First-principles data

At the MACE-MPA-0 (machine-learned potential) level, Ru2Co3Si10 in R-3m (at 10 GPa) shows a volume of 13.1 Å³/atom.
According to DFT-PBEsol, SiTe2 in I4/mcm has a volume of 24.9 Å³/atom.
According to HISS, Ga₂In₂As₃Sb in #156 has a volume of 26.6 Å³/atom.
As measured, C6H5ClN2 (P-1) at ambient pressure has a volume of 12.61 Å³/atom (123 K, diffraction). According to r2SCAN+D3(BJ), C6H5ClN2 in P-1 (at 6 GPa) has a volume of 8.8 Å³/atom.
Experiment gives unstrained Sr2CuO2Cl2 (I4/mmm) a volume of 17.63 Å³/atom (diffraction). At the PET-OMat-S (machine-learned potential) level, strontium copper oxychloride in #139 (+3% uniaxial deformation along [110]) shows a volume of 18.5 Å³/atom.
At the DFT-PBEsol level, BaFe₂SnO₆ in #123 shows a volume of 11.2 Å³/atom.
According to GAM, Ag2AlGaTe4 in Pc has a volume of 33.7 Å³/atom.
According to HSEsol, Ni₂CuAl₄ in #12 has a volume of 13.3 Å³/atom.
According to MACE-MPA-0 (machine-learned potential), Sr₂CuNiO₃Se in #129 has a volume of 16.4 Å³/atom.
According to B1WC, Na2MgGeS4 in I-42m has a volume of 20.0 Å³/atom.
According to DFT-HSE06, Na2MgZrSeS3 in P1 has a volume of 20.8 Å³/atom.
In the lab, unstrained RbF (Fm-3m) shows a volume of 22.43 Å³/atom (diffraction). At the vdW-DF-C09 level, rock salt rubidium fluoride (+2% uniaxial deformation along [001]) shows a volume of 22.1 Å³/atom.
According to DFT-r2SCAN, Zn₄Cd₆SeSTe₈ in #1 ((001) plane strained biaxially by +1%) has a volume of 31.0 Å³/atom.
According to DFT-r2SCAN, Cs₃SO₄Cl in #215 has a volume of 28.2 Å³/atom.
According to PBEsol+D3, oxygen in #92 (at a pressure of 4 GPa) has a volume of 12.6 Å³/atom.
At the DFT-r2SCAN level, In₂Al₃N₃P₂ in #160 (-1.5% uniaxial deformation along [0001]) shows a volume of 15.8 Å³/atom.